With GGA-PBEsol, we obtain for Sc2O3 [Pbca, no. 61] a lowest optical phonon at the zone centre (negative if imaginary) of 85.44 cm⁻¹, a mean electronic relative permittivity of 4.925 and a long-wavelength refractive index (mean over directions) of 2.219. In the lab, Sc2O3 (Ia-3) shows an electronic permittivity of 4 (from n squared) and a refractive index of 1.88 (at 550 nm). With PET-MAD-S 1.6 (machine-learned potential), we obtain for Li2CuTaSe2S2 [Fmm2, no. 42] an energy of formation of -1.04 eV per atom. Calculations on NbGeO4 [I-4] with optB86b-vdW (remark: doubtful: it includes the strain energy of another functional's geometry) yield an energy of formation of -1.98 eV per atom. With PET-OMat-S (machine-learned potential), we obtain for CrAu3 [Pm-3m, no. 221] (remark: without LO-TO splitting) a top optical phonon of 172 cm⁻¹. Calculations on In2AlP2Sb [P-3m1] with GGA-PBEsol yield a volume of 21.1 Å³ per atom. With rVV10, we obtain for GeBrF3 [Cmc2_1, no. 36] (at 3 GPa) (remark: doubtful) a hole mass (harmonic mean over directions) of 1.727 m_e. Calculations on LaPd3B [Pm-3m, no. 221] with EV93 yield a density of states within about 0.2 eV of the Fermi level of 0.867 states/eV per atom. Calculations on ZrSnPt3Se10 [P3m1] (-0.8% biaxial strain in the (0001) plane) with DFT-LDA yield a calculated band gap of 0.00 eV. Calculations on Mo3TaSe4Te4 [Pm] with r²SCAN+rVV10 yield a mean distance from the Ta site to its 6 nearest neighbours of 2.670 Å. Calculations on KMnCl3 [Pm-3m] (at 2 GPa) with HSE yield a net moment of 0.00 μB per atom. Calculations on Sr2Pt3AuGa4 [P-4m2, no. 115] (+2% biaxial strain in the (001) plane, other dimensions held) with GGA-PBEsol yield a calculated band gap of 0.00 eV. Calculations on chalcopyrite ZnGeAs2 (at 0.5 GPa) with HSE yield a volume of 22.6 Å³ per atom. As measured, ZnGeAs2 (I-42d) at ambient pressure has a volume of 22.40 Å³/atom (diffraction). Calculations on KNaTl2Cl8 [I-4, no. 82] (-3% uniaxial strain along [100], other dimensions held) with r²SCAN yield an energy relative to the unstrained cell of 3.110 meV/atom and a uniaxial stress, positive in tension of -0.982 GPa. Calculations on Ta2WB6 [R-3m, no. 166] (+2% uniaxial strain along [11-20]) with GGA-PBEsol yield a calculated band gap of 0.00 eV. Calculations on CaLaInSn [Amm2] with HSE yield a lowest optical phonon at the zone centre (negative if imaginary) of 64.59 cm⁻¹. With r²SCAN, we obtain for Pt4Fe4Ga [I4/mmm, no. 139] an elastic constant C13 of 159.0 GPa, an elastic constant C33 of 271.2 GPa, an elastic constant C44 of 80.92 GPa, a largest spin moment on one atom of 3.135 μB, a Poisson's ratio (Hill average) of 0.364 and a longitudinal speed of sound in a polycrystal of 4.420 km/s.